r2SCAN+rVV10 predicts that tetragonal Na$_2$Hg$_3$PbBi$_4$ [P4/mmm] has a spectral width of the hyperbolic region of 0.00 eV, a chroma √(a*² + b*²) of 6, a CIELAB L* of 88, a CIE a* of -4, a b* color value (+ yellow, − blue) of 5 and a minimum plasma frequency over polarization directions of 2.33 eV.

DFT (r2SCAN) gives orthorhombic CsYZnTe$_3$ [Cmcm] a CBM effective mass of 0.55 m0.

DFT (r2SCAN) gives orthorhombic TaPt$_3$ [Pmmn] a ρ$_{calc}$ of 20.40 g/cm³, an energy relative to competing phases of -87 meV atom⁻¹, an E$_{coh}$ per atom of 7.01 eV/atom and an electronic DOS g(E$_F$) of 0.50 per eV per atom.

hybrid DFT (HSE06) gives rhombohedral Li$_2$BiCuCl$_6$ [R3] a calculated min. direct gap of 3.62 eV.

r2SCAN+rVV10 predicts that BaCl3 [P63/mmc] (remark: the magnetic order is undecided) has a largest local moment of 0.33 Bohr magnetons, a saturation magnetisation μ_0M_s of 0.11 T, a modulus of the electron spin polarization P(E$_F$) of 100 % and a magnetic energy difference ΔE = E$_{other}$ − E$_{FM}$ (lowest-energy other order) of 0.0 meV per magnetic atom.

DFT (r2SCAN) predicts that cubic Pd$_4$HgIn$_3$ [Im$\bar{3}$m] has a formation enthalpy of -0.48 eV/atom.

r2SCAN+rVV10 predicts that monoclinic Sn$_6$TaOF$_{15}$ [Cc] has a formation enthalpy of -2.65 eV/atom.

Measurements on NaMgF3 (Pnma) find a density of 3.058 g/cm³ (neighborite, X-ray density). r2SCAN+rVV10 predicts that orthorhombic perovskite sodium magnesium fluoride has a ρ$_{calc}$ of 3.16 g/cm³, an energy relative to competing phases of -26 meV atom⁻¹ and an E$_{coh}$ per atom of 4.67 eV/atom.

DFT (r2SCAN) gives orthorhombic BiReO$_4$ [Cmcm] a net spin moment of 0.00 μ_B/atom.

DFT (r2SCAN) predicts that VRh2B2 [P31] has a formation enthalpy of -0.49 eV/atom.

When SbF3 (Ama2) is measured, the optical gap is 4.3 eV (UV-vis-NIR absorption edge). PBE0 gives orthorhombic antimony trifluoride (SbF$_3$) [Aea2] a calculated electronic band gap of 6.96 eV.

DFT (r2SCAN) predicts that orthorhombic neodymium scandate (NdScO$_3$) [Pnma] has a formation enthalpy of -3.79 eV/atom.

DFT (r2SCAN) predicts that Ba2LuBiO6 [Fm-3m] has a volume per atom of 15.5 Å³/atom.

DFT (r2SCAN) predicts that cubic RhIr$_6$Pt [Fm$\bar{3}$m] has a calculated electronic band gap of 0.00 eV.

PBEsol, Reuss's bound at 300 K gives Zr$_2$BS MAX phase a Reuss-averaged bulk modulus at 300 K (PBEsol) of 149 GPa.

DFT (r2SCAN) predicts that Li2PtH6 [Fm-3m] has an ω$_{max}$(Γ) without LO-TO splitting of 2209 cm⁻¹, a minimum optical vibrational frequency of 56 cm⁻¹ and an in-phase vibration frequency of H and its periodic replicas of 1325 cm⁻¹.